NdB3O6 (C2/c): calculated and measured properties

Volume. Calculations give 9.994 Å³/atom with PBEsol, 10.46 Å³/atom with MACE-MPA-0 (machine-learned potential) and 10.16 Å³/atom with r²SCAN. In the lab it is 10.36 Å³/atom (diffraction) and 10.18 Å³/atom (diffraction).